Q: What does DFT-PBE give for the ordered NiGe<sub>0.5</sub>Si<sub>0.5</sub>(010) surface in Pmn2<sub>1</sub> (t<sub>film</sub> = 16.0 Å)?
A: The surface energy is 1.65 J/m2.

Q: What does DFT-PBE give for the Y<sub>3</sub>In<sub>2</sub>N<sub>5</sub>(11-20) surface in R-3m (t<sub>film</sub> = 5.2 Å)?
A: The surface energy is 2.00 J/m2.

Task: estimate the r2SCAN+D3(BJ) result for ordered In<sub>0.4</sub>Ga<sub>0.4</sub>Al<sub>0.2</sub>P<sub>0.4</sub>As<sub>0.6</sub> in Cm (remark: doubtful: it includes the strain energy of another functional's geometry).
Answer: formation energy -0.45 eV/atom

Task: estimate the PBE+D3(BJ) result for Al2InGa9Se12 in P31m.
Answer: density 4.797 g/cm³, mean distance to the nearest neighbour 2.468 Å, lattice constant a 6.561 Å, lattice constant c 16.19 Å, mean distance from In to its 4 nearest neighbours 2.641 Å and mean distance from Al to its 4 nearest neighbours 2.453 Å

Task: estimate the DFT (LDA) result for ordered Mg<sub>0.5</sub>Cd<sub>0.5</sub>Te in P4/mmm.
Answer: lattice constant a 4.183 Å and lattice constant c 5.911 Å

Task: estimate the PBE+D3(BJ) result for the Bi<sub>Zr</sub> defect in Hf<sub>2</sub>ZrSe<sub>6</sub> in P-3m1 (1 in every 4 substituted).
Answer: substitution energy 4.12 eV

Task: estimate the r2SCAN+D3(BJ)-ATM result for the As<sub>S</sub> defect (site 1 of 4) in WSSe in P3m1 (1 in every 16 substituted).
Answer: substitution energy 2.01 eV

Task: estimate the DFT (LDA) result for a sheet of MoSeTe in P63mc (2 layers) (remark: doubtful).
Answer: electron affinity 3.63 eV

Q: What does revPBE give for the (010) surface of HfPtSi2 in Pmn21 (11.5 Å film) (remark: doubtful: it includes the strain energy of another functional's geometry)?
A: The surface energy is 1.66 J/m2.

Q: What does r2SCAN+D4 give for the β-SrSi<sub>2</sub>(110) surface in I4<sub>1</sub>/amd (t<sub>film</sub> = 7.8 Å)?
A: The density of states within about 0.2 eV of the Fermi level is 0.463 states/eV per atom.

Task: estimate the r2SCAN+D3(BJ)-ATM result for GaI3O9 in P63.
Answer: calculated band gap 3.95 eV
In experiments on it, the band gap is 3.94 eV (powder, optical measurement).

Q: What does PBE0 give for the V<sub>O</sub><sup>0</sup> defect (site 2 of 5) in CaGe<sub>2</sub>O<sub>5</sub> in P-1 (32 atoms/cell)?
A: The calculated widest gap near the Fermi level is 3.892 eV and the calculated gap between filled and empty levels is 3.892 eV.

Q: What does MACE-MPA-0 (machine-learned potential) give for Si<sub>2</sub>As<sub>3</sub>PO<sub>14</sub> in P1?
A: The shear modulus (Hill average) is 73.34 GPa, the Young's modulus (Hill average) is 183.6 GPa, the highest zone-centre vibration of the computed cell is 1064 cm⁻¹, the energy of mixing from SiP2O7 and SiAs2O7 in the P21/c structure is 5.116 meV/atom, the Poisson's ratio (Hill average) is 0.252 and the longitudinal speed of sound in a polycrystal is 7.358 km/s.

Q: What does PW91 give for the ordered Zr<sub>0.5</sub>Ti<sub>0.5</sub>Si(010) surface in Pmn2<sub>1</sub> (t<sub>film</sub> = 20.3 Å)?
A: The work function is 2.73 eV.

Q: What does PET-OMAD-S (machine-learned potential) give for MgAg in R-3m?
A: The lowest optical phonon at the zone centre (negative if imaginary) is 116.4 cm⁻¹.

Q: What does DFT-PBEsol give for PtAu in P4/mmm?
A: The Drude plasma energy (mean over directions) is 6.948 eV, the Drude plasma energy (in the basal plane) is 7.123 eV, the Drude plasma energy (along c) is 6.584 eV, the resistivity times mean free path, ρλ (mean over directions) is 7.252 10⁻¹⁶ Ω m², the resistivity times mean free path, ρλ (in the basal plane) is 6.771 10⁻¹⁶ Ω m² and the resistivity times mean free path, ρλ (along c) is 8.451 10⁻¹⁶ Ω m².

Task: estimate the SevenNet-0 (machine-learned potential) result for SnSiGe2 in P-4m2.
Answer: volume 25.4 Å³/atom

Task: estimate the DFT-PBE result for the S<sub>i</sub><sup>0</sup> defect in W<sub>2</sub>MoS<sub>5</sub>Te in Cm (relative to the pure elements, supercell of 27 atoms) (remark: doubtful: it includes the strain energy of another functional's geometry).
Answer: formation energy 2.91 eV

Q: What does DFT-PBEsol give for the GeSi<sub>4</sub>C(11-20) surface in P3m1 (t<sub>film</sub> = 5.4 Å)?
A: The mean distance to the nearest neighbour is 2.132 Å, the distance between the film's outermost nuclei is 4.596 Å and the shortest distance between two atoms is 1.586 Å.

Task: estimate the HSE06@PBE result for the V<sub>C</sub><sup>0</sup> defect in Na<sub>2</sub>PdC<sub>2</sub> in P-3m1 (30 atoms/cell).
Answer: calculated widest gap near the Fermi level 1.092 eV, calculated gap between filled and empty levels 1.092 eV, net spin moment of the cell 1.999 μB and largest spin moment on one atom 0.296 μB
When undoped Na2PdC2 (P-3m1) is measured, the smallest direct gap is 2.09 eV (powder, diffuse reflectance).

Task: estimate the DFT-PBEsol result for the TaVO<sub>4</sub>(100) surface in Cmmm (t<sub>film</sub> = 13.1 Å).
Answer: mean distance to the nearest neighbour 1.912 Å, distance between the film's outermost nuclei 12.41 Å and shortest distance between two atoms 1.783 Å

Task: estimate the DFT (LDA) result for a sheet of BP in P6<sub>3</sub>/mmc (4L).
Answer: electron affinity 5.21 eV

Q: What does optB88-vdW give for TaIrSi in Pnma?
A: The density of states within about 0.4 eV of the Fermi level is 0.311 states/eV per atom.

Q: What does MACE-MPA-0+D3(BJ) (machine-learned potential) give for a neutral Si-on-Ge antisite in GeSiO4 in P-421m (24-atom cell, from the pure elements)?
A: The formation energy is -2.88 eV.

Task: estimate the SevenNet-0 (machine-learned potential) result for the InAl<sub>2</sub>AsSb<sub>2</sub>(11-20) surface in P3m1 (t<sub>film</sub> = 8.7 Å).
Answer: surface energy 0.35 J/m2

Task: estimate the DFT-PBE result for ordered W<sub>0.5</sub>Mo<sub>0.5</sub>O<sub>2</sub> in Cm.
Answer: hole mass (harmonic mean over directions) 0.494 m_e

Q: What does DFT (LDA) give for a sheet of SnGeHf2O6 (remark: doubtful)?
A: The electron affinity is 3.08 eV.

Q: What does rev-vdW-DF2 give for ordered Ni<sub>2</sub>Ge<sub>0.25</sub>Si<sub>0.75</sub> in Pm?
A: The density of states within about 0.4 eV of the Fermi level is 0.423 states/eV per atom.

Q: What does DFT-PBE give for the Cd<sub>Li</sub> defect in LiNiVO<sub>4</sub> in Cmcm (1 in every 4 substituted)?
A: The net spin moment of the cell is 6.997 μB and the largest spin moment on one atom is 1.456 μB.

Task: estimate the PET-MAD-S 1.6+D3(BJ) (machine-learned potential) result for the (11-20) surface of Cd2ZnTe3 in P3m1 (9.2 Å film).
Answer: surface energy 0.39 J/m2

Task: estimate the WC result for the (010) surface of Sb4SeTe5 in C2/m (4.2 Å film) (remark: doubtful: it includes the strain energy of another functional's geometry).
Answer: surface energy 0.26 J/m2

Q: What does DFT-PBE give for Ti<sub>2</sub>Al<sub>2</sub>CN in Imm2?
A: The density of states within about 0.2 eV of the Fermi level is 0.466 states/eV per atom.